Simulation summary

DFT-PBEsol gives hexagonal ZrSiC2 (P6_3mc, hexagonal) a computed band gap of 0.64 eV.
PBE+D3(BJ) gives hexagonal GaN (+1.5% isotropic strain within the (0001) plane) a computed band gap of 1.54 eV. In experiments on unstrained GaN (P63mc), the band gap is 3.4 eV (bulk).
DFT-HSE06 gives a sheet of GeBiSbS4 a computed band gap of 1.54 eV.
DFT-HSE06 gives monoclinic InAl2BN4 (Pm, monoclinic) (cell parameters taken from GaAl2BN4) a computed band gap of 3.87 eV.
GW (G₀W₀@PBEsol) gives alpha-LiAlO2 (-2.4% isotropic strain within the (0001) plane) a computed band gap of 9.89 eV.
DFT-r2SCAN gives CdCl2 (R-3m) a computed band gap of 4.10 eV. In experiments on it, the band gap is 6.4 eV (single crystal, near-normal-incidence reflectance).
revTPSS gives rhombohedral ordered In0.5Al0.5N (R3m, rhombohedral) (under uniaxial strain of +0.8% in the [0001] direction) a computed band gap of 0.29 eV. When In0.5Al0.5N (alloy, wurtzite, P63mc) is measured, the optical gap is 2.56 eV (film, sputtered on sapphire, degenerate n-type 10^20-10^21 cm-3, Burstein-Moss shifted).
DFT (LDA) predicts that trigonal ordered Mg0.5Zn0.5O (P3m1, trigonal) (under biaxial strain of +3% in the (0001) plane, other dimensions fixed) has a computed band gap of 1.51 eV. In experiments on Mg0.5Zn0.5O (alloy), the band gap is 4.5 eV (film).
optB88-vdW predicts that rhombohedral ordered CdSe0.2Te0.8 (R3m, rhombohedral) (-3.6% isotropic strain within the (0001) plane) has a computed band gap of 0.28 eV. Experimentally, unstrained CdSe0.2Te0.8 (alloy, F-43m) has a band gap of 1.43 eV (photoluminescence).
DFT-PBEsol gives tetragonal BaAl2TiO6 (P4/mmm, tetragonal) (cell parameters taken from BaAl2HfO6) a computed band gap of 0.40 eV.
HSE06@PBE predicts that rutile HfO2 (+1.6% isotropic strain within the (001) plane) has a computed band gap of 5.72 eV. In the lab, unstrained HfO2 (phase not stated) shows a band gap of 5.78 eV.
GW (G₀W₀@PBE) predicts that cubic perovskite CaZrO3 (at 1.5 GPa) has a computed band gap of 5.03 eV.
DFT-r2SCAN gives orthorhombic ordered Hf0.25Zr0.25Ti0.5O2 (C222, orthorhombic) (under biaxial strain of +2% in the (100) plane, other dimensions fixed) a computed band gap of 2.60 eV.
GLLB-SC gives cubic Li2Se (Fm-3m, cubic) (at 4 GPa) a computed band gap of 5.01 eV.
DFT-r2SCAN gives hexagonal ordered YIn0.5Ga0.5O3 (P-6m2, hexagonal) (under uniaxial strain of +1% in the [11-20] direction) a computed band gap of 2.87 eV.
HSEsol gives double perovskite Ba2CaOsO6 (at 12 GPa) a computed band gap of 0.00 eV.